Relaxed structures from a DFT study of Fe on Be's site in BeO (P63mc)

They can include metastable forms and reference structures, such as a clean host or a free molecule. Learned potentials proposed many of the starting structures, and made any amorphous part.

A periodic cell (Be111FeO112, charge +1, atomic moments summing to 4.8 μB), relaxed in r2SCAN:
224
Lattice="-1.3454 11.6517 -4.3705 -9.4179 6.991 4.3705 9.4179 -2.3303 8.741" pbc="T T T"
O -1.346 8.549 -2.724
O -2.694 10.876 -2.722
O 0.003 10.876 -2.722
O -4.037 13.203 -2.721
Be -1.345 10.093 -2.177
Be -2.74 12.4 -2.123
O 0 3.307 -0.597
O -1.362 5.478 -0.538
O -2.694 7.782 -0.537
O 0 7.78 -0.537
O -4.037 10.1 -0.535
O -1.346 10.105 -0.533
O 1.345 10.101 -0.535
O -5.38 12.426 -0.534
O -2.701 12.422 -0.508
O -6.716 14.75 -0.536
Fe 0.001 1.554 -0.047
Be -1.394 3.966 0.007
Be -2.704 6.24 0.001
Be 0 6.239 0
Be -4.036 8.549 -0.001
Be -1.346 8.551 0.002
Be 1.347 8.551 0.001
Be -5.379 10.876 0
Be -2.694 10.867 0.017
Be 0.002 10.867 0.018
Be -6.723 13.203 -0.002
Be -4.044 13.206 0.017
Be -1.346 13.204 0.018
Be -8.058 15.511 -0.001
Be -9.372 17.783 0.006
O -4.032 3.882 1.648
O -1.342 3.887 1.65
O -4.029 8.547 1.649
O -6.709 8.55 1.635
O -8.059 10.888 1.634
O 2.681 10.876 1.649
O -9.419 13.209 1.649
O -6.721 13.21 1.648
O -8.07 15.534 1.65
O -5.38 15.536 1.649
O 1.342 3.886 1.65
O -5.378 6.212 1.651
O -2.69 6.218 1.651
O 0 6.216 1.651
O 2.691 6.216 1.652
O -1.343 8.545 1.651
O 1.345 8.545 1.651
O 4.034 8.545 1.652
O -5.378 10.877 1.653
O -2.689 10.873 1.659
O -0.004 10.873 1.659
O -4.037 13.207 1.658
O -1.346 13.205 1.657
O 0 1.554 1.803
Be 1.394 0.748 2.248
Be -2.694 3.11 2.195
Be 2.695 3.109 2.195
Be 0 3.164 2.25
Be -4.031 5.437 2.186
Be 4.032 5.433 2.186
Be -1.347 5.453 2.192
Be 1.347 5.452 2.193
Be -5.36 7.766 2.177
Be -2.685 7.772 2.187
Be 0 7.772 2.188
Be 2.686 7.769 2.187
Be -6.718 10.104 2.173
Be -4.032 10.099 2.188
Be -1.346 10.096 2.194
Be 1.339 10.097 2.189
Be 4.014 10.097 2.178
Be -8.064 12.449 2.176
Be -5.38 12.431 2.188
Be -2.691 12.428 2.192
Be -0.001 12.426 2.193
Be -9.417 14.764 2.184
Be -6.722 14.761 2.185
Be -4.039 14.759 2.19
Be -8.061 17.08 2.19
O 4.037 0.778 3.836
O -2.683 3.103 3.84
O 2.684 3.102 3.84
O 5.378 3.107 3.836
O -6.7 5.403 3.833
O -4.025 5.432 3.835
O -1.342 5.437 3.839
O 1.342 5.436 3.839
O 4.026 5.426 3.836
O -7.9 7.669 3.774
O 5.356 7.733 3.833
O -5.339 7.764 3.833
O -2.677 7.765 3.838
O 0 7.764 3.838
O 2.681 7.762 3.838
O -6.733 10.095 3.837
O -4.036 10.097 3.839
O -1.349 10.096 3.842
O 1.332 10.095 3.839
O 3.994 10.094 3.834
O -5.383 12.429 3.838
O -2.692 12.427 3.841
O -0.001 12.427 3.841
O -8.056 12.469 3.833
O -6.723 14.771 3.835
O -4.04 14.758 3.837
O 1.356 0.77 3.862
O 0 3.119 3.865
Be 4.034 -0.775 4.371
Be 2.699 1.554 4.388
Be 5.38 1.556 4.369
Be -4.03 3.881 4.371
Be -1.35 3.892 4.39
Be 1.351 3.891 4.39
Be 4.032 3.878 4.372
Be -5.36 6.203 4.369
Be -2.684 6.214 4.374
Be 0.001 6.215 4.378
Be 2.686 6.21 4.373
Be 5.366 6.19 4.37
Be -6.632 8.547 4.377
Be -4.008 8.545 4.372
Be -1.339 8.544 4.374
Be 1.338 8.542 4.373
Be 4.016 8.533 4.369
Be 6.682 8.462 4.377
Be -5.37 10.881 4.371
Be -2.69 10.875 4.372
Be -0.007 10.873 4.372
Be 2.662 10.874 4.372
Be 5.288 10.878 4.378
Be -8.024 10.957 4.378
Be -6.713 13.23 4.372
Be -4.035 13.203 4.37
Be -1.346 13.201 4.369
Be 1.344 13.202 4.369
Be -5.381 15.541 4.369
Be -2.693 15.523 4.356
O 6.709 -0.771 6.006
O 2.69 1.555 6.029
O 5.378 1.555 6.022
O -1.347 3.886 6.033
O 1.347 3.886 6.033
O 4.034 3.881 6.021
O 6.722 3.891 6.017
O -5.38 6.214 6.019
O -2.689 6.214 6.025
O 0 6.214 6.031
O 2.689 6.213 6.025
O 5.378 6.213 6.02
O -6.727 8.541 6.02
O -4.034 8.545 6.021
O -1.343 8.543 6.026
O 1.344 8.543 6.025
O 4.035 8.544 6.019
O -5.387 10.87 6.02
O -2.693 10.873 6.022
O -0.002 10.874 6.022
O 2.689 10.872 6.021
O -4.041 13.197 6.02
O -1.346 13.201 6.023
O 1.35 13.198 6.019
O -2.696 15.519 6.007
Be 6.718 0.783 6.543
Be 8.064 3.127 6.546
Be -4.05 14.742 6.547
Be -1.346 14.748 6.543
Be 4.032 0.777 6.558
Be 0 3.105 6.56
Be 2.693 3.106 6.561
Be 5.379 3.11 6.553
Be -4.033 5.436 6.553
Be -1.345 5.44 6.561
Be 1.345 5.439 6.561
Be 4.035 5.433 6.554
Be 6.724 5.441 6.554
Be -5.367 7.763 6.561
Be -2.689 7.769 6.553
Be 0.001 7.768 6.557
Be 2.689 7.766 6.552
Be 5.37 7.759 6.56
Be -4.036 10.097 6.557
Be -1.347 10.098 6.553
Be 1.341 10.098 6.554
Be 4.023 10.092 6.561
Be -2.693 12.423 6.553
Be 0.001 12.424 6.553
Be 2.693 12.423 6.555
O 7.901 -1.652 8.144
O 4.036 0.776 8.208
O 6.733 0.774 8.207
O 0 3.104 8.206
O 2.695 3.105 8.208
O 5.382 3.11 8.206
O -4.039 5.44 8.203
O -1.344 5.439 8.221
O 1.344 5.439 8.221
O 4.039 5.437 8.203
O -2.694 7.771 8.202
O 0 7.766 8.219
O 2.695 7.77 8.201
O -1.347 10.102 8.204
O 1.346 10.101 8.204
O -2.694 12.428 8.206
O 0.002 12.427 8.206
O -1.345 14.765 8.207
Be 5.37 1.561 8.74
Be 1.348 3.871 8.727
Be 4.037 3.885 8.739
Be -2.703 6.22 8.726
Be 0 6.215 8.736
Be 2.703 6.219 8.725
Be -1.355 8.554 8.724
Be 1.355 8.552 8.724
Be -2.695 10.875 8.737
Be 0 10.874 8.736
Be -1.346 13.191 8.738
O 1.35 3.867 10.377
O 0 6.215 10.448
O -1.359 8.558 10.375
Be -1.401 5.407 10.85
Be 0 7.833 10.85
Be 2.704 3.09 10.918
Be 1.401 5.406 10.85

A periodic cell (Be51FeO52, charge +1, net moment 5 μB), relaxed in HSE06:
104
Lattice="6.7271 6.991 0 -2.6908 9.3213 0 4.0363 2.3303 8.741" pbc="T T T"
Be 1.392 3.955 0.006
Be 5.33 6.138 0.007
Be 2.688 6.222 0
Be -1.308 8.467 0.005
Be 3.949 8.55 0.005
Be 0.09 10.87 0.007
Be 2.707 10.881 0.002
Be 5.34 10.956 0.005
Be 1.341 13.188 0.003
Be 4.022 13.217 0.002
O -0.001 6.214 1.647
O -1.345 8.547 1.647
O 1.343 8.545 1.647
O 4.036 8.544 1.647
O 5.386 10.88 1.647
O 1.344 3.884 1.651
O 4.031 3.878 1.654
O 2.692 6.215 1.652
O 5.373 6.216 1.651
O 0 10.87 1.651
O 2.697 10.877 1.651
O 4.031 13.211 1.651
O 6.726 8.544 1.803
Be 2.694 3.106 2.195
Be 1.345 5.449 2.188
Be 4.024 5.428 2.193
Be 5.333 7.743 2.247
Be 0.007 7.762 2.19
Be 2.68 7.767 2.189
Be -1.302 10.069 2.247
Be 1.357 10.092 2.187
Be 4.036 10.101 2.19
Be 6.725 10.151 2.247
Be 2.689 12.429 2.189
Be 5.38 12.442 2.188
Be 4.034 14.758 2.189
O 2.69 3.106 3.847
O 1.344 5.44 3.828
O 4.035 5.432 3.846
O -0.001 7.766 3.833
O 2.688 7.772 3.831
O 1.346 10.095 3.828
O 4.04 10.096 3.831
O 2.688 12.429 3.845
O 5.382 12.43 3.83
O 4.038 14.762 3.829
O 5.369 7.763 3.858
O 8.081 7.758 3.858
O 6.724 10.111 3.858
Be 1.34 3.896 4.369
Be 4.035 3.882 4.367
Be 2.681 6.223 4.356
Be 5.388 6.211 4.369
Be 1.341 8.544 4.366
Be 4.027 8.546 4.378
Be 6.726 8.546 4.379
Be 0.006 10.865 4.369
Be 2.691 10.864 4.354
Be 5.373 10.883 4.378
Be 4.044 13.21 4.354
Be 6.727 13.207 4.366
Be 5.384 15.525 4.38
O 2.681 6.229 6.002
O 5.394 6.221 6.008
O 1.339 8.549 6.017
O 4.034 8.542 6.021
O 6.729 8.549 6.022
O 9.413 8.531 6.008
O 2.691 10.859 6.001
O 5.374 10.878 6.021
O 8.059 10.884 6.008
O 4.052 13.207 6.001
O 6.732 13.208 6.017
O 5.38 15.527 6.023
O 4.035 3.884 6.079
Be 2.636 3.077 6.485
Be 4.035 5.5 6.482
Be 2.681 7.784 6.547
Be 5.386 7.779 6.548
Be 8.063 7.753 6.549
Be 1.342 10.094 6.543
Be 4.04 10.088 6.548
Be 6.713 10.1 6.548
Be 2.745 12.396 6.479
Be 5.398 12.429 6.547
Be 8.071 12.436 6.542
Be 4.041 14.755 6.545
Be 6.727 14.758 6.552
O 4.036 5.632 8.145
O 9.248 10.001 8.146
O 2.861 12.33 8.143
O 6.716 5.42 8.208
O 8.048 7.732 8.205
O 2.671 7.805 8.204
O 5.396 7.791 8.203
O 4.049 10.073 8.202
O 6.698 10.098 8.202
O 5.424 12.426 8.204
O 8.091 12.428 8.206
O 6.726 14.759 8.208
O 8.063 17.106 8.207
Fe 4.036 3.882 8.693
Be 4.042 8.542 8.74
Be 5.375 10.869 8.74

A periodic cell (Be51FeO52, net moment 4 μB), relaxed in HSE06 with forces of up to 0.20 eV/Å left:
104
Lattice="6.7271 6.991 0 -2.6908 9.3213 0 4.0363 2.3303 8.741" pbc="T T T"
Be 2.692 6.223 0
Be 1.332 13.182 0
O -0.001 6.214 1.649
O -1.347 8.548 1.649
O 1.343 8.546 1.648
O 4.037 8.547 1.646
O -0.001 10.872 1.649
O 2.696 10.877 1.649
O 5.384 10.881 1.648
O 1.345 3.884 1.651
O 4.031 3.875 1.653
O 2.692 6.216 1.655
O 5.375 6.216 1.654
O 4.03 13.21 1.65
O 6.725 8.555 1.89
Be 2.687 3.105 2.19
Be 1.345 5.441 2.183
Be 4.032 5.431 2.189
Be 0.001 7.767 2.183
Be 2.689 7.77 2.182
Be 5.361 7.764 2.238
Be -1.33 10.091 2.238
Be 1.349 10.096 2.181
Be 4.041 10.1 2.183
Be 6.725 10.127 2.248
Be 2.689 12.429 2.188
Be 5.38 12.434 2.183
Be 4.033 14.763 2.181
O 2.69 3.104 3.846
O 1.346 5.443 3.827
O 4.035 5.429 3.844
O -0.001 7.765 3.831
O 2.687 7.773 3.829
O 1.348 10.095 3.825
O 4.041 10.095 3.831
O 2.687 12.428 3.841
O 5.381 12.432 3.83
O 4.038 14.763 3.828
O 5.363 7.76 3.87
O 8.087 7.755 3.87
O 6.723 10.119 3.876
Be 1.342 3.896 4.372
Be 4.033 3.88 4.385
Be 2.686 6.222 4.356
Be 5.384 6.212 4.371
Be 1.341 8.544 4.363
Be 4.029 8.544 4.38
Be 6.727 8.544 4.378
Be 0.005 10.864 4.373
Be 2.692 10.864 4.356
Be 5.374 10.884 4.379
Be 4.041 13.211 4.354
Be 6.728 13.206 4.364
Be 5.384 15.528 4.38
O 2.678 6.23 5.994
O 5.398 6.218 6.004
O 1.339 8.545 6.012
O 4.032 8.541 6.024
O 6.729 8.549 6.028
O 9.416 8.525 6.004
O 2.689 10.852 5.993
O 5.371 10.88 6.023
O 8.056 10.891 6.003
O 4.058 13.211 5.992
O 6.732 13.207 6.013
O 5.381 15.52 6.024
O 4.036 3.884 6.073
Be 2.634 3.076 6.52
Be 4.035 5.501 6.521
Be 8.066 7.75 6.55
Be 1.341 10.094 6.544
Be 2.748 12.395 6.513
Be 8.076 12.435 6.548
Be 2.68 7.779 6.553
Be 5.386 7.773 6.551
Be 4.036 10.089 6.552
Be 6.716 10.103 6.551
Be 5.396 12.431 6.552
Be 4.035 14.751 6.552
Be 6.729 14.756 6.555
O 4.036 5.699 8.133
O 9.199 9.958 8.12
O 2.909 12.288 8.114
O 6.713 5.415 8.208
O 8.041 7.717 8.203
O 2.659 7.821 8.204
O 5.406 7.806 8.203
O 4.054 10.059 8.2
O 6.687 10.1 8.202
O 5.438 12.426 8.204
O 8.097 12.426 8.204
O 6.726 14.758 8.208
O 8.062 17.108 8.201
Fe 4.038 3.892 8.698
Be 5.403 6.279 8.734
Be 4.042 8.54 8.737
Be 9.361 8.493 8.737
Be 2.733 10.824 8.734
Be 5.373 10.869 8.737
Be 8.014 10.858 8.731
Be 4.099 13.177 8.732
Be 6.753 13.207 8.739
Be 9.401 13.281 8.733
Be 8.055 15.56 8.739

A periodic cell (Be51FeO52, charge -1, net moment 3 μB), relaxed in HSE06:
104
Lattice="6.7271 6.991 0 -2.6908 9.3213 0 4.0363 2.3303 8.741" pbc="T T T"
Fe 0.004 1.553 0.016
O 0 6.211 1.648
O 1.34 8.545 1.648
O 1.346 3.887 1.654
O 4.031 3.876 1.652
O 2.693 6.218 1.651
O 5.372 6.212 1.655
O -1.344 8.542 1.651
O 4.031 8.546 1.652
O 0.004 10.869 1.655
O 2.699 10.877 1.652
O 5.383 10.883 1.653
O 4.03 13.212 1.652
O 6.725 8.545 1.975
Be 2.683 3.1 2.182
Be 1.346 5.437 2.178
Be 4.034 5.433 2.184
Be -0.003 7.767 2.179
Be 2.69 7.772 2.179
Be 5.377 7.769 2.226
Be -1.347 10.096 2.224
Be 1.347 10.097 2.177
Be 4.047 10.095 2.179
Be 6.726 10.101 2.226
Be 2.688 12.429 2.183
Be 5.38 12.43 2.179
Be 4.033 14.77 2.176
O 2.688 3.103 3.839
O 1.345 5.445 3.824
O 4.031 5.428 3.837
O 0.001 7.762 3.832
O 2.684 7.772 3.83
O 1.352 10.093 3.823
O 4.042 10.095 3.833
O 2.689 12.428 3.833
O 5.38 12.434 3.829
O 4.037 14.764 3.825
O 8.1 7.745 3.882
O 5.349 7.752 3.884
O 6.723 10.135 3.885
Be 1.341 3.896 4.375
Be 4.031 3.879 4.387
Be 2.686 6.219 4.359
Be 5.38 6.211 4.375
Be 1.342 8.544 4.364
Be 4.029 8.541 4.383
Be 6.727 8.546 4.354
Be 0.006 10.865 4.375
Be 2.693 10.867 4.358
Be 5.377 10.885 4.383
Be 4.039 13.213 4.357
Be 6.728 13.205 4.364
Be 5.385 15.529 4.38
O 4.036 3.884 6.042
O 2.674 6.232 5.988
O 5.403 6.218 6.001
O 1.337 8.546 6.012
O 4.031 8.541 6.027
O 9.42 8.526 6
O 6.732 8.552 6.021
O 2.689 10.85 5.988
O 5.367 10.882 6.027
O 8.058 10.894 6.002
O 4.056 13.213 5.987
O 6.731 13.208 6.012
O 5.383 15.523 6.023
Be 4.036 5.485 6.548
Be 1.342 10.103 6.548
Be 2.732 12.403 6.541
Be 8.08 12.433 6.549
Be 2.651 3.085 6.552
Be 2.681 7.775 6.559
Be 5.391 7.771 6.556
Be 8.07 7.759 6.553
Be 4.031 10.091 6.562
Be 6.721 10.105 6.555
Be 5.388 12.434 6.558
Be 4.034 14.749 6.551
Be 6.726 14.757 6.555
O 4.035 5.741 8.103
O 9.154 9.947 8.106
O 2.955 12.274 8.096
O 6.722 5.419 8.198
O 8.043 7.712 8.204
O 2.655 7.82 8.205
O 5.412 7.804 8.204
O 4.051 10.054 8.205
O 6.679 10.106 8.203
O 5.444 12.432 8.206
O 8.088 12.435 8.197
O 6.727 14.758 8.206
O 8.061 17.1 8.196
Be 5.382 6.249 8.725
Be 4.042 8.536 8.731
Be 9.374 8.526 8.727
Be 6.731 8.555 8.732
Be 2.72 10.856 8.725
Be 5.37 10.873 8.731
Be 8.04 10.859 8.724
Be 4.07 13.178 8.727
Be 6.754 13.205 8.738
Be 9.422 13.251 8.727
Be 5.365 15.513 8.737
Be 8.059 15.56 8.738

A periodic cell (Be51FeO52, charge -2, net moment 2 μB), relaxed in HSE06:
104
Lattice="6.7271 6.991 0 -2.6908 9.3213 0 4.0363 2.3303 8.741" pbc="T T T"
Fe 0.165 1.651 0.069
Be 1.289 3.552 0.088
Be -0.36 11.011 0.105
O 0 6.218 1.649
O -1.343 8.55 1.641
O 1.344 8.544 1.646
O 5.389 10.885 1.645
O 4.034 13.215 1.65
O 1.363 3.915 1.729
O 4.039 3.88 1.654
O 2.699 6.224 1.653
O 5.371 6.212 1.655
O 4.029 8.546 1.651
O 0.034 10.876 1.727
O 2.71 10.878 1.652
O 6.683 8.526 2.003
Be 2.692 3.108 2.214
Be 1.35 5.45 2.176
Be 4.034 5.432 2.176
Be -0.001 7.774 2.167
Be 2.688 7.775 2.167
Be 5.353 7.757 2.24
Be -1.352 10.122 2.203
Be 1.359 10.098 2.169
Be 4.055 10.096 2.17
Be 6.743 10.09 2.211
Be 2.692 12.428 2.176
Be 5.389 12.431 2.171
Be 4.037 14.777 2.171
O 4.031 5.43 3.832
O 1.341 5.455 3.831
O 0.001 7.767 3.825
O 2.685 7.776 3.822
O 1.359 10.088 3.827
O 4.05 10.093 3.825
O 2.694 12.427 3.828
O 5.384 12.432 3.823
O 4.041 14.766 3.819
O 2.696 3.11 3.862
O 5.337 7.745 3.892
O 8.1 7.751 3.888
O 6.726 10.134 3.892
Be 2.679 6.224 4.349
Be 2.699 10.858 4.347
Be 1.342 3.9 4.381
Be 4.037 3.882 4.385
Be 5.38 6.209 4.378
Be 1.343 8.544 4.361
Be 4.027 8.54 4.388
Be 6.725 8.545 4.355
Be 0.01 10.866 4.376
Be 5.384 10.882 4.385
Be 4.046 13.212 4.354
Be 6.726 13.209 4.367
Be 5.389 15.537 4.375
O 4.041 3.885 6.023
O 2.659 6.239 5.965
O 5.405 6.212 5.992
O 1.335 8.545 6.007
O 4.029 8.536 6.023
O 6.734 8.547 6.019
O 9.426 8.535 6.007
O 2.692 10.834 5.964
O 5.369 10.874 6.021
O 8.064 10.894 6.011
O 4.057 13.213 5.974
O 6.725 13.212 6.007
O 5.392 15.532 6.01
Be 4.026 5.491 6.516
Be 1.345 10.1 6.544
Be 2.736 12.391 6.51
Be 8.07 12.437 6.549
Be 2.672 3.1 6.567
Be 2.681 7.775 6.556
Be 5.392 7.756 6.595
Be 8.072 7.765 6.556
Be 4.038 10.085 6.564
Be 6.723 10.099 6.564
Be 5.379 12.431 6.598
Be 4.045 14.753 6.551
Be 6.724 14.756 6.556
O 3.954 5.757 8.039
O 2.925 12.203 8.035
O 9.235 9.996 8.133
O 6.787 5.458 8.158
O 8.068 7.735 8.203
O 2.647 7.831 8.198
O 5.407 7.818 8.197
O 4.06 10.04 8.201
O 6.708 10.098 8.204
O 5.474 12.396 8.188
O 8.081 12.441 8.193
O 6.737 14.761 8.202
O 8.059 17.091 8.191
Be 4.071 8.514 8.719
Be 6.714 8.535 8.72
Be 9.39 8.553 8.722
Be 2.728 10.826 8.706
Be 5.379 10.894 8.713
Be 8.061 10.863 8.717
Be 6.718 13.19 8.724
Be 9.392 13.267 8.71
Be 5.378 15.522 8.727
Be 8.056 15.559 8.733

A periodic cell (Be51FeO52, charge -3, net moment 1 μB), relaxed in HSE06 with forces of up to 0.15 eV/Å left:
104
Lattice="6.7271 6.991 0 -2.6908 9.3213 0 4.0363 2.3303 8.741" pbc="T T T"
Be 4.128 8.562 0.014
Fe 0.035 1.854 0.108
Be 1.276 3.653 0.06
Be 5.449 10.549 0.097
Be -0.515 11.086 0.155
O 4.035 3.873 1.663
O 1.391 3.964 1.739
O 0 6.228 1.663
O 2.7 6.235 1.666
O 5.361 6.197 1.662
O -1.332 8.529 1.657
O 4.021 8.548 1.69
O 1.341 8.551 1.655
O -0.008 10.878 1.726
O 2.692 10.878 1.661
O 5.332 10.943 1.729
O 4.024 13.225 1.663
Be 6.731 10.016 1.864
O 6.717 8.409 1.986
Be 2.67 3.119 2.221
Be 4.026 5.428 2.178
Be 1.342 5.464 2.194
Be 5.353 7.749 2.24
Be 0.005 7.767 2.175
Be 2.686 7.784 2.178
Be 1.341 10.107 2.159
Be 4.047 10.107 2.207
Be 2.693 12.426 2.178
Be 5.38 12.449 2.193
Be 4.035 14.77 2.173
Be -1.339 10.072 2.258
O 4.031 5.43 3.832
O 1.334 5.457 3.842
O 0.005 7.769 3.839
O 2.679 7.782 3.831
O 1.354 10.094 3.834
O 2.696 12.425 3.835
O 4.047 14.761 3.823
O 2.696 3.104 3.865
O 8.107 7.738 3.912
O 5.337 7.75 3.893
O 4.035 10.094 3.857
O 6.727 10.106 3.933
O 5.383 12.445 3.853
Be 2.667 6.229 4.344
Be 1.317 3.881 4.373
Be 4.034 3.875 4.377
Be 5.394 6.217 4.361
Be 1.344 8.548 4.376
Be 4.027 8.54 4.401
Be 6.724 8.562 4.363
Be 0.011 10.866 4.389
Be 2.696 10.862 4.369
Be 5.407 10.866 4.38
Be 4.046 13.206 4.375
Be 6.725 13.209 4.382
Be 5.393 15.527 4.395
O 2.651 6.244 5.939
O 4.044 3.883 6.003
O 5.433 6.221 5.956
O 1.338 8.548 6.016
O 4.038 8.536 6.031
O 6.741 8.54 6.04
O 9.43 8.528 6.015
O 2.691 10.843 5.991
O 5.374 10.872 6.034
O 8.077 10.893 6.018
O 4.049 13.207 5.998
O 6.728 13.215 6.013
O 5.398 15.522 6.026
Be 4.036 5.5 6.425
Be 2.68 3.098 6.569
Be 2.693 7.766 6.605
Be 5.397 7.757 6.601
Be 8.074 7.761 6.569
Be 1.349 10.094 6.567
Be 4.046 10.088 6.578
Be 6.737 10.102 6.581
Be 2.721 12.4 6.551
Be 5.386 12.423 6.612
Be 8.079 12.439 6.554
Be 4.045 14.748 6.561
Be 6.735 14.752 6.572
O 4.015 5.814 7.899
O 9.274 9.967 8.129
O 2.844 12.251 8.09
O 6.769 5.461 8.169
O 8.069 7.726 8.213
O 5.414 7.83 8.212
O 2.669 7.878 8.197
O 4.068 10.071 8.211
O 6.737 10.096 8.22
O 5.496 12.381 8.183
O 8.068 12.437 8.179
O 6.737 14.759 8.212
O 8.061 17.089 8.208
Be 4.045 8.519 8.719
Be 9.401 8.535 8.729
Be 6.722 8.552 8.732
Be 2.724 10.846 8.721
Be 5.404 10.899 8.713
Be 6.727 13.183 8.721
Be 5.375 15.51 8.736
Be 8.089 15.536 8.737

A periodic cell (Be51FeO52, charge -4, net moment 2 μB), relaxed in HSE06 with forces of up to 0.42 eV/Å left:
104
Lattice="6.7271 6.991 0 -2.6908 9.3213 0 4.0363 2.3303 8.741" pbc="T T T"
Be 4.119 8.544 0.013
Fe 0.057 1.641 0.063
Be 1.241 3.548 0.078
Be 5.499 10.397 0.12
Be -0.468 11.038 0.119
O -1.348 8.557 1.605
O 4.042 3.883 1.662
O 1.39 3.954 1.724
O -0.005 6.24 1.664
O 2.699 6.236 1.671
O 5.362 6.217 1.657
O 4 8.548 1.696
O 1.336 8.554 1.656
O 0.065 10.896 1.71
O 2.712 10.882 1.664
O 5.347 10.931 1.708
O 4.027 13.237 1.659
Be 6.73 9.959 1.752
Be -1.42 10.213 1.843
Be 2.676 3.119 2.22
Be 4.024 5.434 2.178
Be 1.335 5.455 2.182
Be -0.015 7.794 2.167
Be 2.669 7.784 2.183
Be 1.357 10.106 2.172
Be 4.062 10.11 2.209
Be 2.7 12.433 2.175
Be 5.389 12.44 2.173
Be 4.041 14.796 2.166
Be 5.301 7.752 2.282
O 6.66 8.493 2.356
O 4.019 5.417 3.829
O 1.335 5.464 3.835
O -0.006 7.767 3.829
O 2.651 7.785 3.831
O 1.366 10.092 3.83
O 2.698 12.429 3.829
O 5.38 12.45 3.839
O 4.042 14.775 3.81
O 2.698 3.107 3.863
O 5.237 7.702 3.924
O 4.044 10.093 3.854
O 8.144 7.729 3.995
Be 6.751 8.566 4.005
O 6.729 10.166 4.033
Be 2.659 6.234 4.343
Be 1.32 3.891 4.394
Be 4.027 3.876 4.373
Be 5.38 6.209 4.377
Be 1.325 8.55 4.373
Be 4.004 8.537 4.421
Be -0.005 10.855 4.387
Be 2.7 10.854 4.351
Be 5.41 10.875 4.405
Be 4.055 13.223 4.352
Be 6.723 13.21 4.373
Be 5.391 15.559 4.394
O 2.649 6.251 5.934
O 4.051 3.889 5.999
O 5.441 6.211 5.961
O 1.325 8.55 6.009
O 4.029 8.545 6.037
O 9.446 8.536 6.021
O 2.691 10.829 5.961
O 8.099 10.905 6.035
O 4.062 13.216 5.968
O 6.733 13.211 6.013
O 5.396 15.506 6.044
O 6.737 8.542 6.112
O 5.36 10.888 6.055
Be 4.041 5.528 6.439
Be 8.054 7.772 6.543
Be 2.739 12.392 6.478
Be 2.683 3.091 6.55
Be 2.696 7.776 6.614
Be 5.419 7.776 6.611
Be 1.344 10.095 6.555
Be 4.049 10.087 6.578
Be 6.74 10.079 6.561
Be 5.389 12.426 6.613
Be 8.09 12.44 6.561
Be 4.043 14.75 6.557
Be 6.73 14.751 6.573
O 4.014 5.886 7.888
O 2.911 12.212 7.986
O 9.265 9.948 8.108
O 6.753 5.443 8.173
O 8.071 7.715 8.225
O 2.663 7.941 8.178
O 5.413 7.859 8.22
O 4.083 10.073 8.208
O 6.744 10.111 8.232
O 5.508 12.395 8.187
O 8.086 12.426 8.187
O 6.737 14.756 8.216
O 8.054 17.099 8.197
Be 4.048 8.517 8.711
Be 9.39 8.52 8.719
Be 6.718 8.555 8.719
Be 2.734 10.834 8.678
Be 5.412 10.904 8.711
Be 6.749 13.184 8.728
Be 5.365 15.506 8.735
Be 8.09 15.546 8.731

A periodic cell (Be51FeO52, charge +3, net moment 5 μB), relaxed in HSE06 with forces of up to 0.19 eV/Å left:
104
Lattice="6.7271 6.991 0 -2.6908 9.3213 0 4.0363 2.3303 8.741" pbc="T T T"
Be 1.417 3.973 0.03
Be 5.331 6.113 0.031
Be 0.015 6.205 0
Be -1.31 8.436 0.034
Be 1.333 8.536 0
Be 3.926 8.566 0.034
Be 0.111 10.878 0.031
Be 5.32 10.97 0.033
Be 1.34 13.184 0.005
O 0.002 6.211 1.65
O 1.336 8.544 1.649
O 6.725 8.55 1.552
O 2.694 10.871 1.646
O 4.033 13.209 1.646
O 1.354 3.899 1.656
O 4.032 3.881 1.688
O 2.69 6.226 1.651
O 5.373 6.205 1.656
O -1.347 8.526 1.656
O 4.018 8.553 1.657
O 0.01 10.873 1.655
O 5.371 10.892 1.656
Be 2.669 3.093 2.166
Be 1.345 5.458 2.194
Be 4.021 5.463 2.162
Be 5.323 7.743 2.183
Be -0.001 7.761 2.193
Be 2.667 7.776 2.196
Be -1.296 10.059 2.182
Be 1.352 10.092 2.191
Be 4.025 10.108 2.197
Be 6.722 10.169 2.183
Be 2.715 12.414 2.151
Be 5.375 12.451 2.192
Be 4.03 14.753 2.197
O 2.694 3.104 3.841
O 1.346 5.442 3.836
O 4.035 5.434 3.843
O -0.004 7.765 3.834
O 2.687 7.768 3.837
O 5.389 7.77 3.81
O 8.067 7.766 3.809
O 1.343 10.092 3.832
O 4.032 10.102 3.834
O 6.73 10.097 3.81
O 2.69 12.425 3.838
O 5.379 12.435 3.834
O 4.034 14.755 3.835
Be 4.039 3.881 3.973
Be 1.343 3.888 4.366
Be 2.689 6.215 4.375
Be 5.4 6.216 4.366
Be 1.358 8.538 4.385
Be 4.051 8.537 4.373
Be 6.734 8.541 4.365
Be 0.001 10.856 4.366
Be 2.694 10.856 4.375
Be 5.393 10.866 4.375
Be 4.05 13.211 4.377
Be 6.746 13.199 4.386
Be 5.383 15.529 4.376
O 2.69 6.222 6.013
O 5.39 6.222 6.01
O 1.34 8.547 6.019
O 4.042 8.538 6.009
O 6.733 8.549 6.008
O 9.407 8.535 6.009
O 2.689 10.866 6.012
O 5.379 10.873 6.007
O 8.065 10.878 6.006
O 4.042 13.203 6.016
O 6.736 13.204 6.018
O 5.378 15.529 6.017
O 4.034 3.885 6.537
Be 4.04 5.575 6.549
Be 9.298 10.03 6.545
Be 8.054 7.748 6.557
Be 2.676 7.792 6.558
Be 5.393 7.788 6.553
Be 1.332 10.097 6.555
Be 4.037 10.083 6.554
Be 6.705 10.099 6.553
Be 2.802 12.361 6.551
Be 5.398 12.43 6.558
Be 8.069 12.435 6.558
Be 4.04 14.761 6.557
Be 6.718 14.765 6.564
O 6.715 5.419 8.218
O 4.04 5.682 8.214
O 8.046 7.724 8.214
O 2.668 7.809 8.204
O 5.407 7.798 8.202
O 9.203 9.977 8.212
O 4.045 10.065 8.198
O 6.692 10.107 8.2
O 2.896 12.304 8.214
O 5.426 12.426 8.202
O 8.096 12.427 8.21
O 6.721 14.759 8.215
O 8.058 17.109 8.208
Fe 4.03 3.882 8.462
Be 6.728 8.563 8.739
Be 6.748 13.206 8.738
Be 8.061 15.55 8.739
